Simulation summary

Ruddlesden-Popper Ca3Ti2O7 by DFT-r2SCAN → conduction-band effective mass 0.94 mₑ
C12H8Ag2FeN8 (C2/c, No. 15) by r2SCAN+rVV10 → atomic volume 11.2 A^3/atom
Sc2Au17 (R-3m, No. 166) by DFT-r2SCAN → dNN(Au–Au) 2.70 Å, Sc–Au nearest-neighbor distance 3.10 Å
Hf3Ir2Au3 (P-62m, No. 189) by DFT-r2SCAN → Im ε_inter at ħω = 0.5 eV 79, Im ε_inter at ħω = 0.75 eV 54, Im ε_inter at ħω = 1 eV 38, Im ε_inter at ħω = 1.25 eV 36, Im ε_inter at ħω = 1.5 eV 26, Im ε_inter at ħω = 2 eV 17
NbCrNi (Amm2, No. 38) by DFT-r2SCAN → average Nb Bader charge 0.78 e, average Cr Bader charge 0.02 e, average Ni Bader charge -0.80 e
GaAlSb2 (I-42d, No. 122) by r2SCAN+rVV10 → band-gap shift per unit pressure 46.8 meV/GPa, calculated hydrostatic deformation potential of the gap (dE_g/dlnV) -2.66 eV, bulk modulus 56.8 GPa
CaScPt2Ga4 (Amm2, No. 38) by DFT-r2SCAN → CIE L* 79, CIELAB a* (+ red, − green) -1, colour coordinate b* 2, metric chroma C*ab 3
AcBiSnO6 (P-31c, No. 163) by r2SCAN + SOC → valence-band spin splitting Δv 0.00 meV, spin-splitting parameter α of the valence band 0.00 eV Å, CB spin splitting 0.00 meV, spin-splitting parameter α of the conduction band 0.00 eV Å
YTiSb (P4/nmm, No. 129) by DFT-r2SCAN → Ti spin moment magnitude (with SOC) 0.91 μ_B
BaTiSi3O9 (P-6c2) by r2SCAN shifted to the HSE06 gap → refractive index perpendicular to the c axis at 589 nm 1.75, c-axis refractive index at 589 nm 1.77; vs observed: refractive index = 1.757 (at 589 nm, in the basal plane, visible-light mineral optics), refractive index = 1.804 (at 589 nm, along c, visible-light mineral optics)
Ni3OF5 (P1, No. 1) by DFT-HSE06 → calculated Eg 2.86 eV
scandium formate (Sc(HCO2)3) (R-3c, No. 167) by r2SCAN+rVV10 → average atomic basin volume of scandium from Bader analysis 8.3 Å^3, average atomic basin volume of hydrogen from Bader analysis 6.0 Å^3, average atomic basin volume of carbon from Bader analysis 5.6 Å^3, average atomic basin volume of oxygen from Bader analysis 16.0 Å^3